Calculated properties

Compound  Space group  System  experimental value  Theory  Remark  Result
β′-AgZn  Pm-3m, cubic  -  a = 3.156 Å (CsCl type)  r²SCAN  -  lattice constant a 3.1412 Å
a (100) superlattice of rutile TiO2 and HfO2  -  5 and 1 cation planes in turn, stress-free, space group P2/m, the ideal rutile cell's axes  -  DFT-LDA  not checked against measurements; the rutile cell can't hold a distortion that may lower it  lattice constant a 4.591 Å; lattice constant b 4.584 Å; lattice constant c 2.973 Å; volume per formula unit 31.28 Å³
intermetallic CaZn2  P63/mmc, hexagonal  -  -  r²SCAN  -  lattice constant a 5.542 Å; lattice constant c 8.789 Å
B2 nickel monoaluminide  Pm-3m, cubic  -  a = 2.887 Å (B2 (CsCl type), stoichiometric)  GGA-PBEsol  -  lattice constant a 2.862 Å
polar orthorhombic (Pca21) ZrO2 with Se on 1.56% of the anion sites  -  Zr32O63Se supercell, zero stress  -  r²SCAN  not checked against measurements  lattice constant a 5.309 Å; lattice constant b 5.097 Å; lattice constant c 5.111 Å
lanthanum-doped Hf0.5Zr0.5O2 in the polar Pca2_1 phase, La on 12.5% of cation sites with compensating V_O on 3.12% of O sites  -  (111) film, 0% epitaxial strain, one Hf14Zr14La4O62 SQS supercell  -  DFT-LDA  not checked against measurements; the polar phase is strongly distorted  lattice constant a 5.212 Å; lattice constant b 5.083 Å; lattice constant c 5.125 Å
(Mg, Ta)-codoped w-GaN with Mg on 8.33% and Ta on 4.17% of cation sites  -  fully relaxed, single Ga42Mg4Ta2N48 SQS  -  DFT-LDA  not checked against measurements  lattice constant a 3.179 Å; lattice constant c 5.157 Å
Mg/Ti co-doped rocksalt GaN with 4.17% Mg and 4.17% Ti on the cation sites  -  fully relaxed, single Ga44Mg2Ti2N48 SQS  -  DFT-LDA  not checked against measurements  lattice constant a 4.189 Å
zinc blende ZnO with Sr on 25% of the cation sites  -  stress-free, one quasi-random Zn36Sr12O48 cell  -  r²SCAN  not checked against measurements  lattice constant a 4.762 Å
perovskite BaTiO3 with 2 Y for Ti and 1 O vacancy in 8 formula units  -  lowest arrangement found, stress-free, space group P1, pseudocubic axes a ≤ b ≤ c  -  r²SCAN+rVV10  not checked against measurements  lattice constant a 4.100 Å; lattice constant b 4.102 Å; lattice constant c 4.125 Å; volume per formula unit 69.37 Å³; mean bond angle at the anions that join octahedra 170.0 degrees; largest deviation of a cell angle from 90° 0.2 degrees
polar orthorhombic (Pca21) Hf0.5Zr0.5O2 with B on 6.25% of the cation sites and compensating vacancies on 1.56% of the O sites  -  stress-free, one quasi-random Hf15Zr15B2O63 cell  -  r²SCAN  not checked against measurements  lattice constant a 5.259 Å; lattice constant b 5.069 Å; lattice constant c 5.068 Å
CrB-type strontium monogermanide  Cmcm, orthorhombic  with b the longest axis and c the shortest  a = 4.808, b = 11.36, c = 4.169 Å (on the paper's own axes)  RPBE  -  lattice constant a 4.894 Å; lattice constant b 11.674 Å; lattice constant c 4.268 Å
magnesium-doped TiO2 in the rutile phase (1 Mg replacing Ti, 1 Mg interstitial, 8-f.u. cell)  -  lowest-energy arrangement identified, zero stress, space group P1, ideal rutile cell setting with a ≤ b  -  DFT-LDA  not checked against measurements  lattice constant a 4.875 Å; lattice constant b 4.970 Å; lattice constant c 2.854 Å; volume per formula unit 34.28 Å³; largest deviation of a cell angle from 90° 7.5 degrees
rutile-structured TiO2 with N-for-O substitutions and O vacancies (2 and 1, respectively, per 8 f.u.)  -  most stable configuration found, fully relaxed cell, orthorhombic Imm2, parent rutile axes with a ≤ b  -  DFT-LDA  not checked against measurements  lattice constant a 4.570 Å; lattice constant b 4.570 Å; lattice constant c 2.963 Å; volume per formula unit 30.94 Å³; largest deviation of a cell angle from 90° 1.8 degrees
copper (Cu)  Fm-3m, cubic  at a constant hydrostatic pressure of 8 GPa  Cu (Fm-3m) at ambient pressure: a = 3.615 Å (291 K, X-ray diffraction)  RPBE  -  lattice constant a 3.605 Å
wurtzite GaN with Sr on 8.33% of the cation sites and Si on 8.33% of the cation sites  -  stress-free, one quasi-random Ga40Sr4Si4N48 cell  -  r²SCAN  not checked against measurements  lattice constant a 3.224 Å; lattice constant c 5.256 Å
L12 Ni3Ge  Pm-3m  -  a = 3.567 Å (Cu3Au type)  RPBE  -  lattice constant a 3.609 Å
wurtzite AlN with Mg on 4.17% of the cation sites and Zr on 4.17% of the cation sites  -  stress-free, one quasi-random Al44Mg2Zr2N48 cell  -  HSE  not checked against measurements  lattice constant a 3.139 Å; lattice constant c 4.986 Å
AlN constrained to the flat-layered hexagonal structure with Y (16.7% of total cations) progressively filling consecutive cation layers stacked along [0001]  -  Al40Y8N48 supercell, zero stress  -  DFT-LDA  not checked against measurements  lattice constant a 3.432 Å; lattice constant c 4.231 Å
lutetium platinum phosphide LuPtP  P-6m2, hexagonal  -  -  r²SCAN  the lattice has imaginary phonons at 295 K in one or more functionals  lattice constant a 4.069 Å; lattice constant c 3.799 Å
the 180° domain wall on (10-10) in wurtzite Ga0.917Y0.083N  -  the zigzag inversion boundary IDB*, one random arrangement of 216 sites  -  r²SCAN+rVV10  -  lattice constant a (of a single domain) 3.229 Å; lattice constant c (of a single domain) 5.221 Å
intermetallic Zr3Ga5  Cmcm, orthorhombic  c > a > b  -  r²SCAN  -  lattice constant a 8.866 Å; lattice constant b 7.102 Å; lattice constant c 9.016 Å
calcium thallium nitride Ca3TlN  Pm-3m, cubic  -  -  r²SCAN  -  lattice constant a 4.915 Å
(Mg, Ti)-codoped w-AlN with Mg on 8.33% and Ti on 8.33% of cation sites  -  (0001) film, +1% epitaxial strain, one Al40Mg4Ti4N48 SQS supercell  -  r²SCAN  not checked against measurements  lattice constant a 3.182 Å; lattice constant c 4.950 Å